Calculations on W3MoSe3S3Te2 (space group Pm) with HSE06@PBE yield a calculated bandgap energy of 1.0 eV.
Calculations on Sn2ZrTiO6 (space group R3m) with revPBE+U yield a calculated bandgap energy of 2.4 eV.
Experimentally, bulk GeO2 (rutile, P42/mnm) has a band gap of 4.68 eV (10 K, optical absorption). Calculations on the (110) surface plane of argutite (GeO2) (15.7 Å slab) with HSE06@PBE yield a calculated bandgap energy of 3.2 eV.
With GGA-PBE, we obtain for a (001)-oriented film of ZrC (t ≈ 9 Å, outermost Zr atoms replaced with Ta) a calculated bandgap energy of 0.0 eV.
Experimentally, MgSiO3 (enstatite, Pbca) has a band gap of 8.8 eV (300 K, normal-incidence specular reflectance). Calculations on LiNbO3-type MgSiO3 with GGA-PBE yield a calculated bandgap energy of 5.0 eV.
Calculations on Ba2MoWO8 (space group I-4) with GGA-PBEsol yield a calculated bandgap energy of 3.9 eV.
When bulk PdS2 (Pbca) is measured, the band gap is 0.8 eV (powder, upper end of quoted experimental range 0.7-0.8 eV). With DFT-LDA, we obtain for a 2D slab of orthorhombic PdS2 (space group Pbca) (2 monolayers) a calculated bandgap energy of 0.6 eV.
With HSE06@PBE, we obtain for a 2D slab of Al2In3GaTe2Se4 a calculated bandgap energy of 2.1 eV.